Calculated properties

Nb2V3Al in R-3m | hybrid DFT (HSE06) | atomic volume 15 A^3/atom
TaN (tantalum nitride) in #194 | AM05 | atomic volume 10 A^3/atom [measured: volume 9.89 Å³/atom (diffraction)]
Ta2W2CN3 in Pm | DFT (PBEsol) | atomic volume 10 A^3/atom
Sn2Ge3C in #156, (10-10) plane strained biaxially by +2.4% | DFT (r2SCAN) | atomic volume 23 A^3/atom
Ba2Mn3As2O2 in #119 | hybrid DFT (HSE06) | atomic volume 20 A^3/atom
Sr3NF3 in #221 | PET-OMAD-S (machine-learned potential) | atomic volume 19 A^3/atom
ScAg2Zn in Fm-3m | DFT (r2SCAN) | atomic volume 17 A^3/atom
HfTa2O4 in #141 | PET-OMat-S (machine-learned potential) (remark: doubtful: this method may have relaxed the cell to another structure than the given one) | atomic volume 11 A^3/atom
CaMgSb in #139 | optB88-vdW | atomic volume 27 A^3/atom
Pd7Ir in Fm-3m | HISS | atomic volume 15 A^3/atom
ilmenite-type ZnGeO3 in R-3 | r2SCAN+rVV10 | atomic volume 10 A^3/atom
Al2B3P4Sb in #160 | r2SCAN+SOC | atomic volume 16 A^3/atom
TiTa5 in #12 | hybrid DFT (HSE06) | atomic volume 18 A^3/atom
Mg2Nb2O7 in #12 | PET-OMAD-S (machine-learned potential) | atomic volume 13 A^3/atom
rock-salt cadmium sulfide in #225 | PET-OMAD-S (machine-learned potential) | atomic volume 20 A^3/atom [measured: CdS (F-43m): volume 24.81 Å³/atom (diffraction)]
FeGa2Te4 in #111 | DFT (PBEsol) (remark: not the ground state) | atomic volume 29 A^3/atom